First-principles data

ZrNbCN (space group P4/mmm), 1 + 1 superlattice / PET-OMat-S (machine-learned potential) / mean atomic volume: 11.8 Å3/atom
Ba2SnPbAs2I2 (space group Pmm2), 2 + 2 superlattice / GGA-PBE / formation energy per atom: -0.70 eV/atom
InGaSeTe, sheet, two layers, turned 180°, Te over Se / HSEsol (remark: doubtful) / electron affinity: 4.42 eV
HgZr<sub>3</sub> (space group Pm-3n) / GGA-PBEsol / mean atomic volume: 21.0 Å3/atom; vs expt.: volume 21.48 Å³/atom (diffraction)
S<sub>2</sub>Sn, 2D slab, parallel-stacked bilayer, S on top of S / PBEsol+D3(BJ) / VBM depth below vacuum: 7.05 eV
STeW, 2D slab / PBE+D3(BJ) (remark: doubtful) / electron affinity: 3.01 eV
Ga<sub>2</sub>InPSb<sub>2</sub> (space group P3m1) / GGA-PBE (remark: doubtful: it includes the strain energy of another functional's geometry) / formation energy per atom: -0.18 eV/atom
ordered Al<sub>0.5</sub>Ga<sub>0.5</sub>N (space group P3m1), 3/3 superlattice / GGA-PBE / mean atomic volume: 11.2 Å3/atom